Calculated properties

- ordered Sc0.6Ga0.4N (C2/m, no. 12): PET-OMat-S (machine-learned potential) bulk modulus 194 GPa
- ordered WSe1.5Te0.5 (C2/m, no. 12): PET-MAD-S 1.6+D3(BJ) (machine-learned potential) bulk modulus 42 GPa
- InGaScAlO6 (Cm, no. 8): MACE-MPA-0+D3(BJ) (machine-learned potential) bulk modulus 129 GPa
- HgZnSeTe (R3m): PET-OMAD-S (machine-learned potential) bulk modulus 47 GPa
- TeSe7 (Pm-3m, no. 221): PBEsol bulk modulus 78 GPa
- barium zirconium lead oxide Ba2ZrPbO6 (Fm-3m, no. 225): PBEsol bulk modulus 142 GPa
- tantalum niobium carbide Ta2Nb4C3 (C2/m, no. 12): LDA bulk modulus 256 GPa
- tantalum phosphide TaP (I41md, no. 109): PBEsol bulk modulus 220 GPa; vs measured: bulk modulus = 225 GPa (synchrotron XRD in a diamond anvil cell)
- indium gallium aluminum phosphide InGa3Al2P6 (C2, no. 5): PBEsol bulk modulus 82 GPa
- ordered Cd0.25Mg0.25Zn0.5S0.5Se0.5 (P2, no. 3): PET-OMat-S (machine-learned potential) bulk modulus 55 GPa
- zinc-blende AlP: CHGNet 0.3.0 (machine-learned potential) bulk modulus 94 GPa; vs measured: bulk modulus = 95 GPa
- ordered Mg2Si0.75Ge0.25 (Pm-3m, no. 221): LDA bulk modulus 60 GPa
- Sc2Hf2CuAg3 intermetallic (I4mm, no. 107): PBEsol bulk modulus 107 GPa
- ordered Cs0.25K0.75Cl (Im-3m, no. 229): LDA bulk modulus 28 GPa
- iridium molybdenum oxide IrMoO5 (Amm2, no. 38): SevenNet-0 (machine-learned potential) bulk modulus 176 GPa
- TaNbN2 (P-6m2): PBE bulk modulus 327 GPa
- AgCuAl intermetallic (P3m1, no. 156): EAM (force field) bulk modulus 120 GPa
- rock-salt LiBr (Fm-3m): r2SCAN bulk modulus 28 GPa; vs measured: bulk modulus = 23.8 GPa (NaCl structure, 298 K, adiabatic)
- Ca2SnO4 (Pbam): r²SCAN+rVV10 bulk modulus 136 GPa; vs measured: bulk modulus = 125 GPa (orthorhombic Pb2PtO4-type, 300 K, high-pressure synchrotron powder XRD)
- Pt9GaSn2 (P-3m1): PET-OMat-S (machine-learned potential) bulk modulus 196 GPa
- MgCuPI (Pmm2): PBE bulk modulus 37 GPa
- NbW3 (Cmmm): PET-MAD-S 1.6 (machine-learned potential) bulk modulus 199 GPa
- SnGeSe4 (C2/m): MACE-MPA-0+D3(BJ) (machine-learned potential) bulk modulus 29 GPa
- rock-salt SnP: PBE+D3(BJ) bulk modulus 80 GPa